With HSE06+D3(BJ), we obtain for Ti2Sn3S7Se3 [P3m1] a theoretical energy band gap of 0.7 eV.
In experiments on Co4YMg (F-43m), the ordered moment is 1 μB (for Co, spontaneous magnetization per Co atom). With WC, we obtain for cubic Co4YMg [#216] a DOS within ~0.2 eV of E_F of 1.280 states/eV per atom, a spin polarization ratio near the Fermi energy of -69.23 % and a maximum spin magnetic moment on a single atom of 1.280 μB.
With PET-MAD-S 1.6 (machine-learned potential), we obtain for monoclinic Ca4Sr2TeSe5 [#5] a formation energy from the elements of -2.3 eV atom⁻¹.
Calculations on orthorhombic MoW2C2Si [#38] with MACE-MPA-0 (machine-learned potential) yield a G_Hill of 64.55 GPa, a VRH-averaged elastic modulus E of 179.7 GPa, a Voigt-Reuss-Hill Poisson ratio ν_VRH of 0.392, a polycrystalline longitudinal elastic wave velocity v_l of 5.587 km s⁻¹, a polycrystalline shear wave velocity of 2.354 km s⁻¹ and a Debye characteristic temperature from elastic data of 343.8 K.
Calculations on wolframite-type ScNbO4 [P2/c] with r2SCAN (remark: without LO-TO splitting) yield a highest Γ-point phonon frequency of 821 cm^-1.
Calculations on tetragonal NbZrSe4 [#119] (uniaxial [001] strain of -0.5%) with r2SCAN yield a DOS within ~0.2 eV of E_F of 0.476 states/eV per atom, a Drude plasma energy ħω_p averaged over directions of 2.554 eV, an in-plane Drude plasma frequency of 2.897 eV, an orientation-averaged ρλ product of 28.45 10⁻¹⁶ Ω m², an in-plane ρλ product of 22.50 10⁻¹⁶ Ω m² and a ρ_0λ along c of 60.38 10⁻¹⁶ Ω m².
Calculations on rhombohedral cobalt metastannate [#148] with r2SCAN (remark: without LO-TO splitting) yield a highest Γ-point phonon frequency of 620 cm^-1.
Calculations on orthorhombic WZrN [#74] with r2SCAN+SOC yield a DOS within ~0.2 eV of E_F of 0.407 states/eV per atom.
With r2SCAN, we obtain for BaZnAuGa2 [Imm2] a theoretical energy band gap of 0.0 eV.
With r2SCAN, we obtain for rhombohedral Al3GaSbAs3 [#160] a lattice constant a of 4.096 Å, a length of lattice vector c of 40.17 Å, a density of 4.242 g/cm^3, an average nearest-neighbor distance of 2.479 Å, a shortest bond length from As to its first coordination sphere of 2.452 Å and a longest center-to-vertex distance in the As coordination polyhedron of 2.492 Å.
With optB88-vdW, we obtain for cubic Cu4NiTa [#216] a mean atomic volume of 13 A^3/atom.
With HISS, we obtain for La2TiNbGe2 [P-4m2] (+2% biaxial strain in the (001) plane) a theoretical energy band gap of 0.0 eV.
Calculations on BeHg2Te3 [P3m1] with AK13 yield a m_e* of 0.08 m_e.
With HSE12, we obtain for Co3ZnAl2 [P4/mmm] a DOS within ~0.2 eV of E_F of 0.176 states/eV per atom, a G_Hill of 136.4 GPa, a VRH-averaged elastic modulus E of 331.4 GPa, a C11 of 352.1 GPa, a C12 of 116.9 GPa and a C13 of 120.2 GPa.
With PET-MAD-S 1.6 (machine-learned potential), we obtain for Al5P4As [Imm2] a Debye characteristic temperature from elastic data of 500.6 K.
With r2SCAN, we obtain for tetragonal dititanium carbide [#136] a density of 4.537 g/cm^3, an average nearest-neighbor distance of 2.118 Å, a lattice constant a of 5.016 Å, a length of lattice vector c of 3.135 Å and a mean bond length between the Ti site and its 3 nearest neighbours of 2.120 Å.